HISS gives C$_{7}$H$_{9}$NO$_{2}$S [P1, no. 1] (remark: doubtful) a CBM effective mass of 2.08 m₀.

EV93 gives Pb$_{5}$CdSe$_{3}$Te$_{3}$ [P3m1, no. 156] a CBM effective mass of 0.21 m₀.

DFT-r2SCAN predicts that KNaTl$_{2}$Cl$_{8}$ [I-4, no. 82] (-2% axial strain in the [100] direction) has a CBM effective mass of 0.58 m₀.

DFT-HSE06 predicts that Fr$_{3}$KBr$_{4}$ [Cmmm, no. 65] (+1.5% axial strain in the [010] direction) has a CBM effective mass of 0.36 m₀.

DFT-r2SCAN gives Ba2Al2O5 [P4/mmm] (at 10 GPa) a CBM effective mass of 0.67 m₀.

DFT-r2SCAN predicts that InAl$_{6}$Sb$_{7}$ [R3, no. 146] (same cell size and shape as InGa$_{6}$Sb$_{7}$) has a CBM effective mass of 0.30 m₀.

rev-vdW-DF2 predicts that Sr$_{10}$N$_{4}$SeS$_{3}$ [P1, no. 1] ((010)-plane biaxial strain: -2%) has a CBM effective mass of 0.27 m₀.

DFT (LDA) gives MgZnS$_{2}$ [P3m1, no. 156] a CBM effective mass of 0.19 m₀.

r2SCAN+rVV10 gives BaSrLa$_{2}$CoTe$_{2}$O$_{12}$ [R3, no. 146] a CBM effective mass of 4.32 m₀.

DFT (LDA) gives SnS$_{2}$O$_{8}$ [C2/m, no. 12] a CBM effective mass of 0.82 m₀.

DFT-PBEsol predicts that RbAgSiCl$_{6}$ [P312, no. 149] has a CBM effective mass of 0.75 m₀.

DFT-HSE06 predicts that zinc telluride [P6$_{4}$22, no. 181] ((10-10)-plane biaxial strain: -2%) has a CBM effective mass of 0.09 m₀. When unstrained ZnTe (F-43m) is measured, the electron mass is 0.13 m_e.

DFT-r2SCAN gives krypton [Im-3m, no. 229] (2 GPa) a CBM effective mass of 0.42 m₀. In experiments on Kr (solid, Fm-3m) at ambient pressure, the electron mass is 0.5 m_e (from Wannier series of methyl iodide impurity, impurity absorption spectra).

DFT-HSE06 predicts that MgAl2O4 spinel [Fd-3m] (-1.5% biaxial strain in the (110) plane, other dimensions held) has a CBM effective mass of 0.39 m₀.

rSCAN gives BaBF$_{5}$ [Pmn2$_{1}$, no. 31] a CBM effective mass of 0.58 m₀.

AM05 gives K$_{4}$InBrCl$_{4}$ [Cm, no. 8] ((001)-plane biaxial strain: +1.2%) (remark: doubtful) a CBM effective mass of 0.65 m₀.